First-principles data

Crystal & Symmetry & experiment & Functional & Result \\
\hline
rubidium vanadium bromide (RbV₂Br₈) & #2 & - & HSE06 & magnitude of the largest V magnetic moment within atomic spheres 1.72 μ_B \\
lanthanum iron oxide (LaFeO₃) & #99 & LaFeO3 (orthorhombic perovskite, Pnma): ordered moment = 4.6 μB (for Fe) & HSE06 & magnitude of the largest Fe magnetic moment within atomic spheres 3.91 μ_B \\
Co3 H2 O10 Ra1 V2 & #166 & - & HSE06 & magnitude of the largest Co magnetic moment within atomic spheres 2.57 μ_B \\
Ca2GaMoO6 & P21/c & - & HSE06 & magnitude of the largest Mo magnetic moment within atomic spheres 0.51 μ_B \\
strontium manganese tin chloride (Sr₂MnSnCl₈) & #10 & - & HSE06 & magnitude of the largest Mn magnetic moment within atomic spheres 4.53 μ_B \\
rubidium sodium molybdenum fluoride (RbNa₂MoF₆) & #58 & - & HSE06 & magnitude of the largest Mo magnetic moment within atomic spheres 1.71 μ_B \\
magnesium zinc nickel oxide (Mg₃₀ZnNiO₃₂) & #123 & - & HSE06 & magnitude of the largest Ni magnetic moment within atomic spheres 1.71 μ_B \\
MnPaNpO6 & C2/c & - & HSE06 & magnitude of the largest Mn magnetic moment within atomic spheres 4.26 μ_B; magnitude of the largest Np magnetic moment within atomic spheres 1.83 μ_B \\
rubidium sodium manganese fluoride (Rb₂NaMn₃F₁₂) & #2 & - & HSE06 & magnitude of the largest Mn magnetic moment within atomic spheres 3.29 μ_B \\
Fe1 Mn1 O6 Sb1 & #102 & - & HSE06 & magnitude of the largest Fe magnetic moment within atomic spheres 4.05 μ_B; magnitude of the largest Mn magnetic moment within atomic spheres 2.67 μ_B \\
Ag2CuF4 & Cmmm & - & HSE06 & magnitude of the largest Cu magnetic moment within atomic spheres 0.82 μ_B \\
lithium iron tin oxide (Li₂FeSnO₄) & #15 & - & HSE06 & magnitude of the largest Fe magnetic moment within atomic spheres 3.43 μ_B \\
potassium lithium manganese bromide (KLiMnBr₆) & #149 & - & HSE06 & magnitude of the largest Mn magnetic moment within atomic spheres 3.57 μ_B \\
CsRbV2Cl8 & R-3 & - & HSE06 & magnitude of the largest V magnetic moment within atomic spheres 1.66 μ_B \\
F3 Mn8 O13 & #1 & - & HSE06 & magnitude of the largest Mn magnetic moment within atomic spheres 3.34 μ_B \\
(VO)₃(AsO₄)₂·2H₂O & #2 & - & HSE06 & magnitude of the largest V magnetic moment within atomic spheres 0.77 μ_B; magnitude of the largest O magnetic moment within atomic spheres 0.12 μ_B \\